- TiMoGe [P-62m, No. 189]: DFT-PBEsol computed VBM–CBM gap 0.00 eV
- antifluorite lithium oxide, (111)-plane biaxial strain: -0.8%: DFT-PBEsol frequency of the lowest Γ-point optical mode (negative values denote imaginary frequencies) 447.3 cm^-1, mean electronic dielectric constant ε∞ 2.953; vs experiment: unstrained Li2O (Fm-3m): electronic permittivity = 2.68 (infrared reflectivity)
- V2W3C2N3 [Pm, No. 6], (001)-plane biaxial strain: -3%: DFT (LDA) cell volume per atom 9.0 Å³/atom
- VPbS2 [P63/mmc], -3% biaxial strain in the (11-20) plane: DFT (r2SCAN) cell volume per atom 19.3 Å³/atom
- CuPt-ordered InGaAs2 [R3m], -1.5% biaxial strain in the (0001) plane: DFT (LDA) computed VBM–CBM gap 0.00 eV; vs experiment: Ga0.5In0.5As (alloy): band gap = 0.8 eV (polycrystal, 100 K, direct, n = 5e16 to 2.5e18 cm-3, photoconductivity)
- Ga2PAs [R3m, No. 160], R3m ordering, 25% unlike pairs: DFT-PBE cell volume per atom 22.3 Å³/atom
- LaPbAlTiO6 [F-43m, No. 216], uniaxial ε_[001] = +3%, ε⊥ = 0: HSEsol computed VBM–CBM gap 3.72 eV
- Sc2YN3 [P-3m1, No. 164]: SevenNet-0 (machine-learned potential) formation energy per atom -1.85 eV/atom
- Al3P2As [P3m1, No. 156]: DFT-PBEsol (remark: doubtful: it includes the strain energy of another functional's geometry) formation energy per atom -0.52 eV/atom
- δ-molybdenum mononitride [P63mc, No. 186]: r²SCAN+D3(BJ) calculated density 9.147 g cm⁻³, average distance from each atom to its closest neighbor 2.140 Å, lattice parameter a 5.719 Å, lattice parameter c 5.638 Å, minimum distance from Mo to any other atom 2.127 Å; vs experiment: a = 5.725, c = 5.608 Å (hexagonal, N superlattice); MoN (hexagonal): density = 9.18 g/cm³ (theoretical density)
- Ag2ClF [P4/mmm]: PET-MAD-S 1.6 (machine-learned potential) cell volume per atom 18.2 Å³/atom
- ZnSnS2 [P4mm, No. 99]: rev-vdW-DF2 cell volume per atom 23.0 Å³/atom
- Ca2SnGeF8 [P4mm, No. 99], at 3 GPa: hybrid DFT (HSE06) computed smallest direct gap 4.616 eV
- Sn3Si5 [R3m, No. 160], (0001)-plane biaxial strain: -1%: DFT (LDA) (remark: doubtful) density of states within about 0.2 eV of the Fermi energy 0.024 states/eV per atom
- CdZn4Se5 [R3m, No. 160], (0001)-plane biaxial strain: -0.5%: DFT-PBEsol lattice parameter a 4.021 Å, lattice parameter c 50.02 Å, calculated density 5.468 g cm⁻³, average distance from each atom to its closest neighbor 2.453 Å, minimum first-shell coordination distance d_min of Se 2.431 Å, longest Se bond length in the first coordination shell 2.618 Å
- LaBiAl2O6 [I-42m, No. 121], uniaxial ε_[001] = -1.5%, ε⊥ = 0: DFT-PBEsol electron effective mass m* 0.29 m0
- sodium iron trifluoride [Cmcm, No. 63], (010)-plane biaxial strain: +1%: DFT-PBE cell volume per atom 12.4 Å³/atom; vs experiment: unstrained NaFeF3 (Cmcm): volume = 11.95 Å³/atom (300 K, diffraction)
- CuGaOSe [P3m1, No. 156]: DFT-PBEsol computed VBM–CBM gap 0.00 eV
- zincblende aluminum antimonide, (001)-plane biaxial strain: +3%: DFT (r2SCAN) (remark: doubtful: the result may have an error that comes from the set-up or the analysis) electron effective mass m* 0.31 m0; vs experiment: unstrained AlSb (F-43m): electron mass = 0.39 m_e (300 K)
- MnGa2SnO6 [P-6m2, No. 187]: DFT-PBE total magnetic moment per atom 0.38 μ_B/atom
- Sr2HfRuO6 [I4/m, No. 87], under uniaxial strain of +0.8% in the [100] direction: DFT-PBEsol total magnetic moment per atom 0.20 μ_B/atom
- A15 Mo3Ge [Pm-3n, No. 223]: DFT (LDA) density of states within about 0.2 eV of the Fermi energy 0.462 states/eV per atom
- Zn4SbB3O10 [Cm, No. 8]: PET-MAD-S 1.6 (machine-learned potential) cell volume per atom 11.0 Å³/atom
- WNiP8 [P-31c, No. 163]: DFT-PBE cell volume per atom 14.8 Å³/atom